DFT results

r2SCAN gives Cu3Fe4O12Y (Im-3) (magnetic configuration: parallel) (remark: doubtful) a volume per atom of 9.7 Å³/atom. Experiment gives Cu3Fe4O12Y (Im-3) a volume of 9.76 Å³/atom (300 K, diffraction).
r2SCAN gives O3Sb2 (R-3c) a volume per atom of 15.6 Å³/atom. In the lab, O3Sb2 (Fd-3m) shows a volume of 17.10 Å³/atom (diffraction).
PBEsol predicts that ordered CdSe0.8Te0.2 (R3m) (+1% biaxial strain parallel to (11-20)) has a volume per atom of 29.7 Å³/atom.
PBEsol gives AuPd4NiSn2 (Amm2) a volume per atom of 15.6 Å³/atom.
PET-OMAD-S (machine-learned potential) predicts that Al5RuTi (P4/mmm) (-2% biaxial strain parallel to (001)) has a volume per atom of 15.5 Å³/atom.
SevenNet-l3i5 (machine-learned potential) predicts that Ti4RuFe3 (I4/mmm) (-1.5% biaxial strain in the (001) plane) has a volume per atom of 13.1 Å³/atom.
PBEsol predicts that Ca3InNSb2 (Immm) has a volume per atom of 24.2 Å³/atom.
r2SCAN gives ordered Hf0.25Zr0.75O2 (I-42m) (-0.75% biaxial strain parallel to (100)) a volume per atom of 11.1 Å³/atom.
HSE06+D3 predicts that C13H12N2O2 (P-1) (+1.6% biaxial strain in the (001) plane) has a volume per atom of 9.6 Å³/atom. As measured, unstrained C13H12N2O2 (P-1) has a volume of 10.06 Å³/atom (298 K, diffraction).
PBEsol gives Cd5OTe4 (I-4m2) a volume per atom of 29.4 Å³/atom.
rev-vdW-DF2 predicts that Ge3Se2Te (P3m1) has a volume per atom of 24.5 Å³/atom.
r2SCAN predicts that Cd2K2SSeTe (Cm) (+1.5% biaxial strain parallel to (001)) has a volume per atom of 32.3 Å³/atom.
PBEsol predicts that Ir7Nb5 (Pmm2) (-2.4% uniaxial deformation along [010]) has a volume per atom of 15.1 Å³/atom.
SCAN gives Si5Sn7 (Pm) a volume per atom of 27.9 Å³/atom.
MACE-MPA-0 (machine-learned potential) predicts that CuHf5Mn4 (P4/mmm) (-2.4% uniaxial deformation along [110]) has a volume per atom of 16.0 Å³/atom.
HSE06+D3(BJ) predicts that C22H12N2O2S (P-1) (at 1 GPa) (remark: doubtful: the cell isn't fully relaxed) has a volume per atom of 9.3 Å³/atom. In the lab, C22H12N2O2S (P-1) at ambient pressure shows a volume of 10.21 Å³/atom (173 K, diffraction).
r2SCAN predicts that CoCuRuTi3 (I4/mmm) has a volume per atom of 14.1 Å³/atom.
PBEsol predicts that NiPd2Sn (P4/mmm) has a volume per atom of 14.7 Å³/atom.
PBEsol predicts that BaCr2O5 (Pmmn) has a volume per atom of 13.8 Å³/atom.
PET-MAD-S 1.6 (machine-learned potential) gives LaPS (Pnma) a volume per atom of 23.7 Å³/atom.
LDA predicts that O6SnY2Zn (C2/m) (at 7.5 GPa) has a volume per atom of 11.3 Å³/atom.
PBEsol gives Fe5MnNi2 (I4/mmm) a volume per atom of 11.0 Å³/atom.
LAK predicts that Cd3Pb2Se6Sn (P3m1) has a volume per atom of 27.5 Å³/atom.
r2SCAN+D3(BJ) gives ordered SbGaSe1.5Te1.5 (R3m) a volume per atom of 26.9 Å³/atom.